Computed values

crystal & symmetry & expt. & method & remark & result \\
\hline
cubic SrBi & Fm-3m & - & r2SCAN & the magnetic order is undecided & largest atomic moment 0.27 μB; magnetisation 0.07 T; size of the spin polarisation at Fermi level 49 %; lead of parallel spins over the best other order -2.7 meV per magnetic atom \\
tetragonal Li$_2$VP$_2$ & P-4m2 & - & r2SCAN & the magnetic order is undecided & largest atomic moment 1.27 μB; magnetisation 0.13 T; size of the spin polarisation at Fermi level 100 %; lead of parallel spins over the best other order 2.9 meV per magnetic atom \\
hexagonal KZrSe$_2$ & P6$_3$/mmc & - & r2SCAN+rVV10 & the magnetic order is undecided & largest atomic moment 0.48 μB; magnetisation 0.05 T; size of the spin polarisation at Fermi level 28 %; lead of parallel spins over the best other order 0.0 meV per magnetic atom \\
tetragonal Ca$_3$Y$_5$Cu$_2$Zn$_2$ & P4/mmm & - & r2SCAN & - & largest atomic moment 0.58 μB; magnetisation 0.00 T; size of the spin polarisation at Fermi level 0.0 %; lead of parallel spins over the best other order -20 meV per magnetic atom \\
orthorhombic MgPtRh$_2$O$_6$ & Cmmm & - & r2SCAN & - & largest atomic moment 0.36 μB; magnetisation 0.17 T; size of the spin polarisation at Fermi level 82 %; lead of parallel spins over the best other order 22.7 meV per magnetic atom \\
kappa-Co$_3$AlC & Pm-3m & - & r2SCAN & - & largest atomic moment 0.99 μB; magnetisation 0.65 T; size of the spin polarisation at Fermi level 5 %; lead of parallel spins over the best other order 19 meV per magnetic atom \\
tetragonal Ta$_2$NiH$_2$ & I4cm & - & r2SCAN & - & largest atomic moment 0.36 μB; magnetisation 0.11 T; size of the spin polarisation at Fermi level 17 %; lead of parallel spins over the best other order 5 meV per magnetic atom \\
ReAl3 & Immm & - & r2SCAN & - & largest atomic moment 0.43 μB; magnetisation 0.00 T; size of the spin polarisation at Fermi level 0.0 % \\
VOBr & Pmmn & - & r2SCAN+rVV10 & - & largest atomic moment 1.49 μB; magnetisation 0.00 T; lead of parallel spins over the best other order -14 meV per magnetic atom \\
K2Au & Fm-3m & - & PBE & - & largest atomic moment 0.06 μB; magnetisation 0.05 T; size of the spin polarisation at Fermi level 20 %; lead of parallel spins over the best other order 17 meV per magnetic atom \\
TiTa2 & P-3m1 & - & r2SCAN & the magnetic order is undecided & largest atomic moment 0.41 μB; magnetisation 0.00 T; size of the spin polarisation at Fermi level 0.0 %; lead of parallel spins over the best other order -3.9 meV per magnetic atom \\
tetragonal Na$_3$Sm$_2$Tl$_4$ & I4/mmm & - & r2SCAN & 4f moments left out; the magnetic order is undecided & largest atomic moment 0.16 μB; magnetisation 0.03 T; size of the spin polarisation at Fermi level 12 %; lead of parallel spins over the best other order 7 meV per magnetic atom \\
CeRu4P12 & Im-3 & - & r2SCAN & - & largest atomic moment 0.69 μB \\
orthorhombic NbP$_3$ & Pnma & - & r2SCAN & - & largest atomic moment 0.63 μB \\
orthorhombic LaMnO$_3$ (lanthanum manganite) & Imma & LaMnO3 (orthorhombic, Pnma): ordered moment 3.7 μB (for Mn, 4.2 K) & r2SCAN & - & largest atomic moment 3.39 μB; magnetisation 0.78 T; size of the spin polarisation at Fermi level 100 %; lead of parallel spins over the best other order 65.7 meV per magnetic atom \\
rhombohedral LaCrF$_6$ & R-3 & - & r2SCAN+U & the magnetic order is undecided & largest atomic moment 2.40 μB; magnetisation 0.37 T; lead of parallel spins over the best other order 0.0 meV per magnetic atom \\
tetragonal Mn$_3$AgAu & P4/nmm & - & r2SCAN & - & largest atomic moment 4.02 μB; magnetisation 0.00 T; size of the spin polarisation at Fermi level 0.0 %; lead of parallel spins over the best other order -328 meV per magnetic atom \\
hexagonal Y$_5$Ru$_3$ & P6$_3$/mcm & - & r2SCAN & the magnetic order is undecided & largest atomic moment 0.06 μB; magnetisation 0.02 T; size of the spin polarisation at Fermi level 8 %; lead of parallel spins over the best other order 1 meV per magnetic atom \\
rhombohedral Ti$_2$CuBe$_3$ & R-3m & TiBe1.5Cu0.5 (alloy, Fd-3m): saturation moment per atom 0.08 μB (from spontaneous magnetization) & r2SCAN & - & largest atomic moment 0.86 μB; magnetisation 0.39 T; size of the spin polarisation at Fermi level 7 %; lead of parallel spins over the best other order 70 meV per magnetic atom \\
orthorhombic LiUSiO$_5$ & Pnma & - & r2SCAN & - & largest atomic moment 0.89 μB; magnetisation 0.00 T; lead of parallel spins over the best other order -4 meV per magnetic atom \\
beta-NiZn & Pm-3m & - & r2SCAN & the magnetic order is undecided & largest atomic moment 0.21 μB; magnetisation 0.10 T; size of the spin polarisation at Fermi level 11 %; lead of parallel spins over the best other order 4 meV per magnetic atom \\
NaIr2O6 & P-31m & - & r2SCAN & - & largest atomic moment 0.19 μB; magnetisation 0.00 T; size of the spin polarisation at Fermi level 0.0 %; lead of parallel spins over the best other order -6 meV per magnetic atom \\
tetragonal IrOF$_4$ & I4/m & - & r2SCAN+D4 & - & largest atomic moment 0.84 μB; magnetisation 0.00 T; lead of parallel spins over the best other order -121.2 meV per magnetic atom \\
tetragonal EuTe$_2$ (europium ditelluride) & I4/mcm & - & r2SCAN+rVV10 & the magnetic order is undecided & largest atomic moment 6.86 μB; magnetisation 0.00 T; size of the spin polarisation at Fermi level 0.0 %; lead of parallel spins over the best other order -3 meV per magnetic atom \\
TlMgTa2O6 & R3 & - & r2SCAN & - & largest atomic moment 0.23 μB; magnetisation 0.09 T; size of the spin polarisation at Fermi level 91 %; lead of parallel spins over the best other order 13 meV per magnetic atom \\
Li2UF6 & P31m & - & r2SCAN+U & - & largest atomic moment 1.68 μB; magnetisation 0.00 T; lead of parallel spins over the best other order -1 meV per magnetic atom \\
orthorhombic TlFeSe$_2$ & Fdd2 & TlFeSe2 (C2/m): ordered moment 2.1 μB (powder, for Fe, neutron diffraction) & r2SCAN+rVV10 & - & largest atomic moment 3.40 μB; magnetisation 0.00 T; lead of parallel spins over the best other order -456 meV per magnetic atom \\
rhombohedral Ti$_3$Co$_5$Ni$_{15}$P$_6$ & R3m & - & r2SCAN & the magnetic order is undecided & largest atomic moment 0.36 μB; magnetisation 0.00 T; size of the spin polarisation at Fermi level 2 %; lead of parallel spins over the best other order -1 meV per magnetic atom \\
tetragonal Cs$_2$CrSnBr$_6$ & P4/mmm & - & r2SCAN+rVV10 & the magnetic order is undecided & largest atomic moment 3.64 μB; magnetisation 0.14 T; lead of parallel spins over the best other order 4 meV per magnetic atom \\
tetragonal LiZnCoF$_6$ & P4$_2$nm & - & r2SCAN+U & - & largest atomic moment 3.14 μB; magnetisation 0.00 T; lead of parallel spins over the best other order -2 meV per magnetic atom \\
hexagonal Th$_2$In & P6$_3$/mmc & - & r2SCAN & the magnetic order is undecided & largest atomic moment 0.15 μB; magnetisation 0.05 T; size of the spin polarisation at Fermi level 15 %; lead of parallel spins over the best other order 0.7 meV per magnetic atom \\
orthorhombic LiSrN$_2$ & Amm2 & - & r2SCAN & the magnetic order is undecided & largest atomic moment 0.18 μB; magnetisation 0.00 T; size of the spin polarisation at Fermi level 0.0 %; lead of parallel spins over the best other order -1 meV per magnetic atom \\